Computed values

Pb3MgSe3Te (space group Pmm2) by r²SCAN -> V/N 28.8 Å³ per atom
Al5Cu3NiIr (space group Cm) by PET-OMat-S (machine-learned potential) -> V/N 14.0 Å³ per atom
Al6CuRu2 (space group C2/m), uniaxial strain ∥ [100]: +1.2% by SevenNet-l3i5 (machine-learned potential) (remark: doubtful: it relaxed to a cell whose proportions differ from the given one's by over 8%) -> V/N 14.1 Å³ per atom
ordered Sc2Si0.5Ge0.5S (space group P2/m) by MACE-MPA-0 (machine-learned potential) -> V/N 19.2 Å³ per atom
TaS3 (space group Cmcm) by r2SCAN+D3(BJ) -> V/N 18.2 Å³ per atom [expt.: TaS3 (P21/m): volume = 18.56 Å³/atom (diffraction)]
Au3PdSr4 (space group Pmm2), uniaxial strain ∥ [001]: -0.75% by GGA-PBEsol -> V/N 27.9 Å³ per atom
Nb4Cr (space group C2/m) by GGA-PBEsol -> V/N 16.3 Å³ per atom
AlSc4SeS2 (space group P2/m) by r2SCAN+rVV10 -> V/N 19.3 Å³ per atom
CH7N7O4 (space group Pc), at 4.5 GPa by HSE06+D3 -> V/N 7.8 Å³ per atom [expt.: CH7N7O4 (Pc) at ambient pressure: volume = 9.59 Å³/atom (293 K, diffraction)]
Mn3VRh4 (space group Im-3m) by r²SCAN -> V/N 13.9 Å³ per atom
AlAg5NiRu (space group Pmm2) by r²SCAN -> V/N 15.7 Å³ per atom
Ge6SSe2Te3 (space group C2/m), at 1 GPa by PET-OMat-S (machine-learned potential) -> V/N 24.0 Å³ per atom
V2TaGe2 (space group P4/mbm) by GGA-PBEsol -> V/N 14.5 Å³ per atom
Al3Cu2Ce (space group P6/mmm) by GGA-PBEsol -> V/N 16.7 Å³ per atom
GaSn3 (space group Pm-3m) by HSE -> V/N 25.5 Å³ per atom
MnV11 (space group Immm) by r²SCAN -> V/N 13.0 Å³ per atom
AgCrZr2 (space group P4/mmm), +1% (001) biaxial strain by SevenNet-l3i5 (machine-learned potential) -> V/N 18.6 Å³ per atom
C4H12Si (space group Pnma), at 4 GPa by HSE06+D3 -> V/N 7.3 Å³ per atom
HfTaAl (space group P63/mmc) by PET-OMAD-S (machine-learned potential) -> V/N 18.0 Å³ per atom
V2HfN (space group P4/nmm) by OFR2 -> V/N 12.6 Å³ per atom
PbFeTeO6 (space group P312) by PET-OMat-S (machine-learned potential) (remark: doubtful: it relaxed to a cell whose proportions differ from the given one's by over 8%) -> V/N 13.6 Å³ per atom
In3ZnRh2Y3 (space group P-62m) by GGA-PBEsol -> V/N 20.7 Å³ per atom
Chevrel-phase Mo3Te4, uniaxial strain ∥ [0001]: -1% by PET-MAD-S 1.6 (machine-learned potential) -> V/N 26.3 Å³ per atom [expt.: unstrained Mo3Te4 (R-3): volume = 24.94 Å³/atom (293 K, diffraction)]
PbCd2STe2 (space group Imm2), +1% biaxial strain in the (001) plane by GGA-PBEsol -> V/N 34.4 Å³ per atom
rock-salt MgSe (space group Fm-3m), at 2 GPa by B3PW91 -> V/N 19.9 Å³ per atom
Zr4N3 (space group Cmmm) by r²SCAN -> V/N 13.8 Å³ per atom
AlPt8 (space group I4/mmm), uniaxial strain ∥ [001]: -2% by MEAM (force field) -> V/N 14.8 Å³ per atom
gamma′-Co4N by DFT-LDA -> V/N 9.7 Å³ per atom
C2I4O2Pt2 (space group C2/c), at 1 GPa by rVV10 -> V/N 26.5 Å³ per atom
ordered Sn0.75Ge0.25O2 (space group C222) by r²SCAN -> V/N 12.7 Å³ per atom
Nb3B4 (space group Immm), +2.4% uniaxial strain along [100] by PET-OMat-S (machine-learned potential) -> V/N 10.8 Å³ per atom [expt.: unstrained Nb3B4 (Immm): volume = 10.97 Å³/atom (diffraction)]
Ni2MnNb (space group I4/mmm) by MACE-MPA-0 (machine-learned potential) -> V/N 12.9 Å³ per atom